{"compound": "orthorhombic ZrMoMn", "space_group": "Imma", "method": "r2SCAN, from the optical spectrum", "plasma energy of the free electrons [eV]": 3.23}
{"compound": "orthorhombic BaHo2NiO5", "space_group": "Immm", "system": "temperature: 300", "method": "Boltzmann equation in PBEsol", "remark": "without scattering by spins", "mean lattice thermal conductivity at 300 K by the Boltzmann equation in PBEsol [W/(m K)]": 2.95, "lattice thermal conductivity in its worst direction at 300 K by the Boltzmann equation in PBEsol [W/(m K)]": 2.30, "ratio of the best direction's lattice thermal conductivity to the worst's at 300 K by the Boltzmann equation in PBEsol": 1.65}
{"compound": "monoclinic Hf2Ti2C3", "space_group": "C2/m", "method": "r2SCAN+rVV10, for the best-conducting or the mean polarisation", "remark": "above a zero of ε1 at 1.46 eV that is too damped to count", "energy of the lowest plasmon for the best-conducting or the mean polarisation [eV]": 19.25}
{"compound": "Ba3Sc(CO3)F7", "space_group": "Cmcm", "method": "r2SCAN", "shear modulus [GPa]": 23, "Young's modulus [GPa]": 60}
{"compound": "orthorhombic CsLaZnTe3", "space_group": "Cmcm", "lab value": "band gap 2.12 eV (orthorhombic, approximate)", "method": "HSE06", "theoretical band gap [eV]": 2.32}
{"compound": "La3AlO6", "space_group": "R-3", "method": "G0W0 from r2SCAN (with r2SCAN's spin-orbit coupling added)", "theoretical least direct gap by G0W0 with spin-orbit coupling [eV]": 6.12, "theoretical excess of the least direct gap over the band gap by G0W0 with spin-orbit coupling [eV]": 0.00}
{"compound": "tetragonal BaLa2ZnO5", "space_group": "I4/mcm", "lab value": "optical gap 4.7 eV (roughly, from a Tauc plot for an indirect gap, at an unstated temperature, by diffuse reflectance, on a powder)", "method": "HSE06", "theoretical band gap [eV]": 4.67}
{"compound": "rhombohedral Sc4GaS3", "space_group": "R-3m", "system": "spin-orbit: if heavy", "method": "isotropic Eliashberg theory in r2SCAN", "superconducting temperature by isotropic Eliashberg theory in r2SCAN, with any correction for spin-orbit coupling [K]": 1.7}
{"compound": "orthorhombic SrAg2GeS4", "space_group": "I222", "method": "HSE06", "formation energy [eV/atom]": -0.85}
{"compound": "monoclinic SrC2O2N2", "space_group": "Cc", "system": "temperature: 300", "method": "Boltzmann equation in r2SCAN", "mean width of the phonons, as a share of their frequency, at 300 K by the Boltzmann equation in r2SCAN [%]": 4.33, "share of the lattice thermal conductivity that is tunnelling between modes at 300 K by the Boltzmann equation in r2SCAN [%]": 44.45}
{"compound": "orthorhombic ScAuAl2", "space_group": "Cmcm", "method": "G0W0 from r2SCAN", "lifetime of electrons at 2 eV by G0W0 [fs]": 3.9, "inelastic mean free path of electrons at 2 eV by G0W0 [nm]": 0.8, "inelastic mean free path of electrons at 5 eV by G0W0 [nm]": 0.7, "lifetime of holes at 2 eV by G0W0 [fs]": 7.8, "inelastic mean free path of holes at 2 eV by G0W0 [nm]": 4.4}
{"compound": "trigonal Fe2Co3Ga", "space_group": "P-3m1", "method": "r2SCAN+DMFT at 600 K with a fixed double counting", "resistivity's change with a tenth of the assumed scattering rate [%]": 5, "paramagnet's power factor at 600 K by DMFT [μW/(cm K²)]": 1.2, "paramagnet's electronic thermal conductivity at 600 K by DMFT [W/(m K)]": 10.0}
{"compound": "orthorhombic SrIrIn4", "space_group": "Pmma", "method": "r2SCAN", "volume [Å³/atom]": 24.2}
{"compound": "tetragonal Ag2BeSnSe4", "space_group": "I-4", "method": "r2SCAN+rVV10", "density [g/cm³]": 5.68, "energy above competing phases [meV/atom]": 15, "cohesive energy [eV/atom]": 3.50}
{"compound": "hexagonal Sc3Bi2Te", "space_group": "P63/mmc", "method": "r2SCAN+rVV10", "density [g/cm³]": 7.15, "energy above competing phases [meV/atom]": 8, "cohesive energy [eV/atom]": 4.41, "states at Fermi level [per eV per atom]": 0.49}
{"compound": "Cd2SnGeN4", "space_group": "Pmn21", "method": "r2SCAN", "formation energy [eV/atom]": 0.04}